DFT results

orthorhombic InLiTe2 (space group Pna21, orthorhombic); r2SCAN+rVV10; In 5s electron count per atom (filled states): 1.1; VBM-referenced center of mass of the occupied In 5s partial DOS: -5.61 eV; In 5p electron count per atom (filled states): 1.7; Te 5s electron count per atom (filled states): 1.7; VBM-referenced center of mass of the occupied Te 5s partial DOS: -10.31 eV; Te 5p electron count per atom (filled states): 4.6
β-LiVO5As; r2SCAN+U; cell volume per atom: 11.3 Å³/atom; vs expt.: volume = 11.39 Å³/atom (diffraction)
monoclinic CoV2O10P2 (space group P21/c, monoclinic); r2SCAN+U; EFG Vzz (Co): 8.86 ×10²¹ V/m²; (Vxx − Vyy)/Vzz at the Co site: 0.88; size of the Co NMR quadrupolar coupling CQ: 89.9 MHz; highest-frequency Co NQR line: 17.7 MHz; EFG Vzz (V): 7.17 ×10²¹ V/m²; (Vxx − Vyy)/Vzz at the V site: 0.16
monoclinic Zn3Rh2Ti2 (space group C2/m, monoclinic); r2SCAN; CIE L*: 77; CIELAB red-green coordinate a*: -2; b*: 5; C* (CIELAB color): 5
tetragonal Pd6NiMg (space group P4/mmm, tetragonal); r2SCAN; EFG Vzz (Mg): 0.03 ×10²¹ V/m²; EFG Vzz (Ni): 7.32 ×10²¹ V/m²; (Vxx − Vyy)/Vzz at the Ni site: 0.00; size of the Ni NMR quadrupolar coupling CQ: 28.7 MHz; highest-frequency Ni NQR line: 14.3 MHz
chalcomenite (CuSeO3·2H2O); r2SCAN; hydrostatic pressure coefficient of the energy gap: 5.5 meV/GPa; computed change in band gap per unit volumetric strain: -0.26 eV; computed rate of change of the minimum vertical gap with the natural logarithm of volume: -0.26 eV; logarithmic derivative of the magnetic moment with respect to volume: -0.01; K: 47.0 GPa
PrYNBr3 (space group C2/m); r2SCAN+rVV10 shifted to the HSE06 gap (remark: 4f levels left out); E_onset (direct absorption, α = 1/μm): 3.44 eV; computed offset of the absorption onset above the band gap: 0.65 eV; E_onset (direct absorption, α = 10/μm): 4.11 eV; direct contribution to the absorption coefficient at 589 nm: 0.00 per μm; ideal solar conversion efficiency of a 0.5 micron thick PV cell without phonon-assisted absorption: 1.1 %
BaAg2BS4 (space group I-42m); r2SCAN; dip position in the reflection spectrum: 600 nm; R at the reflectance dip: 8 %
orthorhombic Ir3Ba2As4 (space group Fmmm, orthorhombic); r2SCAN; resistivity–mean free path product along the worst axis: 48.9 ×10⁻¹⁶ Ω m²
trigonal Cu2MgLaSi2 (space group P-3m1, trigonal); r2SCAN; absorption cross section per particle volume (C_abs/V) for a small sphere immersed in water, 400 to 700 nm: 14 μm²/μm³; absorption cross section per particle volume (C_abs/V) for a small sphere immersed in water, 700 to 1350 nm: 7.5 μm²/μm³
tetragonal Pd2MgLa2 (space group P4/mbm, tetragonal); r2SCAN; width of the photon-energy range with hyperbolic dispersion: 0.00 eV; mean imaginary dielectric constant ε₂ due to interband transitions at wavelengths of 800 to 2500 nm: 39
monoclinic PuK3P2S8 (space group P21/c, monoclinic); r2SCAN+rVV10; net magnetic moment μ: 0.00 μB per atom
SrPuO3 (space group Pnma); r2SCAN+U; valence band edge splitting ΔEv between spin channels: 1.56 eV; opposite-spin conduction band edge above the CBM: 1.20 eV
triclinic Co4TeO8 (space group P-1, triclinic); r2SCAN+U; average electron effective mass: 3.20 m0
ε-VO5P (space group Cc, monoclinic); r2SCAN; Bader volume averaged over V sites: 6.5 Å3; Bader volume averaged over P sites: 2.7 Å3; Bader volume averaged over O sites: 14.5 Å3
tetragonal AlGa2Hf (space group I4/mmm, tetragonal); r2SCAN; mean imaginary dielectric constant ε₂ due to interband transitions at wavelengths of 800 to 2500 nm: 15
BaYAgO3 (space group P21/m); r2SCAN shifted to the HSE06 gap; RI (long-wavelength limit): 2.03; ε_inf: 4.12; index of refraction n for 589 nm light: 2.10; long-wavelength Δn: 0.074; birefringence at a wavelength of 589 nm: 0.101; Abbe number: 18
trigonal SrLi2SiO4 (space group P3121, trigonal); r2SCAN; hydrostatic pressure coefficient of the energy gap: 40.4 meV/GPa; computed change in band gap per unit volumetric strain: -3.88 eV; computed rate of change of the minimum vertical gap with the natural logarithm of volume: -4.46 eV; K: 96.0 GPa
Ba7Ru4O15Cl2 (space group R-3m); r2SCAN; unscreened plasma frequency: 1.19 eV; square root of the mean-square Fermi velocity: 3.55 ×10⁵ m/s; figure of merit ρ0λ: 124 ×10⁻¹⁶ Ω m²; smallest intraband plasma frequency: 0.00 eV; maximum Drude plasma frequency: 1.46 eV; resistivity–mean free path product along the best axis: 82.4 ×10⁻¹⁶ Ω m²
K3Ce2InS6 (space group C2/m); r2SCAN+rVV10; NN In–S separation: 2.71 angstrom; NN Ce–S separation: 2.86 angstrom; NN K–S separation: 3.15 angstrom
tetragonal BaS2 (space group I4/mcm, tetragonal); HSE06; computed Eg: 2.37 eV; vs expt.: BaS2 (C2/c): optical gap = 2.7 eV (give or take 0.1, taken as an indirect gap, at room temperature, from a Tauc plot of transmittance, on a polycrystalline film)
double perovskite IrCaBa2O6; r2SCAN; hydrostatic pressure coefficient of the energy gap: -9.8 meV/GPa; computed change in band gap per unit volumetric strain: 1.20 eV; computed rate of change of the minimum vertical gap with the natural logarithm of volume: 1.10 eV; logarithmic derivative of the magnetic moment with respect to volume: 0.15; K: 122 GPa
hexagonal In4Co2La3 (space group P-6, hexagonal); r2SCAN; computed Eg: 0.00 eV
monoclinic PaLaBa2S6 (space group P21/c, monoclinic); r2SCAN+rVV10; size of the La NMR quadrupolar coupling CQ: 8.91 MHz; highest-frequency La NQR line: 1.75 MHz; EFG Vzz (Pa): -3.54 ×10²¹ V/m²; (Vxx − Vyy)/Vzz at the Pa site: 0.98